Task: estimate the DFT-PBEsol result for orthorhombic IrSbTe (space group Pca2<sub>1</sub>).
Answer: atomic volume 21.9 Å^3/atom

As measured, PdSi (Pnma) has a volume of 14.65 Å³/atom (diffraction).
Q: What does DFT-r2SCAN give for cubic PdSi (space group P2<sub>1</sub>3)?
A: The atomic volume is 14.2 Å^3/atom.

Task: estimate the MACE-MPA-0 (machine-learned potential) result for tetragonal Ba<sub>2</sub>MnCdO<sub>4</sub> (space group P4/mmm) (+2.4% isotropic strain within the (001) plane).
Answer: atomic volume 19.4 Å^3/atom

Task: estimate the DFT-PBE result for CaPbZr2O6 (space group Amm2).
Answer: atomic volume 14.2 Å^3/atom

Task: estimate the CHGNet 0.3.0 (machine-learned potential) result for orthorhombic CaZrO<sub>2</sub>Se (space group Amm2).
Answer: atomic volume 18.6 Å^3/atom

Q: What does RPBE give for tetragonal Li<sub>2</sub>SrGa<sub>2</sub> (space group I4/mmm)?
A: The atomic volume is 23.6 Å^3/atom.

Task: estimate the DFT-PBEsol result for Mg3PAs (space group Cmme).
Answer: atomic volume 22.4 Å^3/atom

In experiments on PtMn (P4/mmm), the volume is 14.66 Å³/atom (diffraction).
Q: What does optB88-vdW give for tetragonal PtMn (space group P4/mmm) (remark: not the ground state)?
A: The atomic volume is 15.0 Å^3/atom.

Task: estimate the DFT-PBE result for trigonal Ti<sub>8</sub>Al<sub>4</sub>CN<sub>3</sub> (space group P-3m1) (+0.75% isotropic strain within the (10-10) plane).
Answer: atomic volume 13.6 Å^3/atom

Q: What does DFT-PBE give for rhombohedral GeSi<sub>3</sub> (space group R3m) (+3% isotropic strain within the (0001) plane)?
A: The atomic volume is 22.3 Å^3/atom.

Q: What does PBE+D3(BJ) give for hexagonal ZrSSe (space group P-6m2)?
A: The atomic volume is 22.8 Å^3/atom.

Task: estimate the MACE-MPA-0 (machine-learned potential) result for orthorhombic IrCoAl<sub>4</sub> (space group Cmmm) (+1.5% [100] uniaxial strain).
Answer: atomic volume 16.1 Å^3/atom

Task: estimate the SevenNet-l3i5 (machine-learned potential) result for trigonal Sr<sub>3</sub>GeS (space group P3m1) (+3% isotropic strain within the (0001) plane).
Answer: atomic volume 35.5 Å^3/atom

Q: What does DFT-PBE give for Pb2TiSnO6 (space group Fm-3m)?
A: The atomic volume is 13.3 Å^3/atom.

Task: estimate the SCAN result for cubic SrCaHf<sub>2</sub>O<sub>6</sub> (space group Fm-3m).
Answer: atomic volume 13.5 Å^3/atom

Task: estimate the DFT-PBE result for tetragonal La<sub>2</sub>ScAlO<sub>6</sub> (space group I4/m) (+2% isotropic strain within the (001) plane).
Answer: atomic volume 12.7 Å^3/atom

Task: estimate the rev-vdW-DF2 result for tetragonal SnGeO<sub>2</sub> (space group P4/nmm) (-3% isotropic strain within the (001) plane).
Answer: atomic volume 15.4 Å^3/atom

Task: estimate the CHGNet 0.3.0 (machine-learned potential) result for tetragonal Mg<sub>3</sub>Cd<sub>3</sub>Sb<sub>4</sub> (space group P-42m) (external pressure of 6 GPa).
Answer: atomic volume 27.4 Å^3/atom

Q: What does DFT-PBEsol give for monoclinic Sr<sub>2</sub>HfZrN<sub>4</sub> (space group C2/m) (+3% [100] uniaxial strain)?
A: The atomic volume is 14.4 Å^3/atom.

Q: What does optB88-vdW give for trigonal InGaAlSb<sub>3</sub> (space group P3m1)?
A: The atomic volume is 32.6 Å^3/atom.

As measured, unstrained SnSe (Fm-3m) has a volume of 27.27 Å³/atom (diffraction).
Task: estimate the rev-vdW-DF2 result for β-SnSe (-3% [100] uniaxial strain).
Answer: atomic volume 26.5 Å^3/atom

Q: What does revPBE give for Pb3HgMgTe5 (space group R3m) (at 2 GPa)?
A: The atomic volume is 31.9 Å^3/atom.

As measured, YTaO4 (P2/c) at ambient pressure has a volume of 12.21 Å³/atom (diffraction).
Task: estimate the DFT-PBEsol result for tetragonal YTaO<sub>4</sub> (space group P-4m2) (external pressure of 4.5 GPa).
Answer: atomic volume 11.0 Å^3/atom

Experiment gives unstrained Si2N2O (Cmc21) a volume of 11.70 Å³/atom (diffraction).
Q: What does DFT-PBE give for Si2N2O (space group Cmc21) (+3% uniaxial strain along [010])?
A: The atomic volume is 12.4 Å^3/atom.

Task: estimate the PET-OMat-S (machine-learned potential) result for Na5Cl4Br (space group R-3m).
Answer: atomic volume 24.0 Å^3/atom

In experiments on unstrained Ti2O3 (R-3c), the volume is 10.44 Å³/atom (diffraction).
Q: What does DFT-PBE give for Th2S3-type Ti<sub>2</sub>O<sub>3</sub> (+3% isotropic strain within the (001) plane)?
A: The atomic volume is 9.6 Å^3/atom.

Q: What does MACE-MPA-0 (machine-learned potential) give for trigonal AuInTe<sub>2</sub> (space group P3m1)?
A: The atomic volume is 36.0 Å^3/atom.

As measured, NiGe (Pnma) has a volume of 13.40 Å³/atom (diffraction).
Q: What does PET-OMat-S (machine-learned potential) give for orthorhombic NiGe?
A: The atomic volume is 13.6 Å^3/atom.

Task: estimate the DFT-PBEsol result for rhombohedral ScGaO<sub>3</sub> (space group R3c) (-3% [0001] uniaxial strain).
Answer: atomic volume 10.4 Å^3/atom

Task: estimate the PET-OMAD-S (machine-learned potential) result for trigonal InGaPAs (space group P3m1) (-2.4% isotropic strain within the (0001) plane).
Answer: atomic volume 23.2 Å^3/atom

In experiments on SnO2 (P42/mnm), the volume is 11.92 Å³/atom (diffraction).
Task: estimate the PBE+D3 result for cassiterite (SnO<sub>2</sub>).
Answer: atomic volume 12.5 Å^3/atom

Task: estimate the DFT-r2SCAN result for monoclinic In<sub>3</sub>Cu<sub>5</sub>O<sub>4</sub> (space group C2/m).
Answer: atomic volume 16.0 Å^3/atom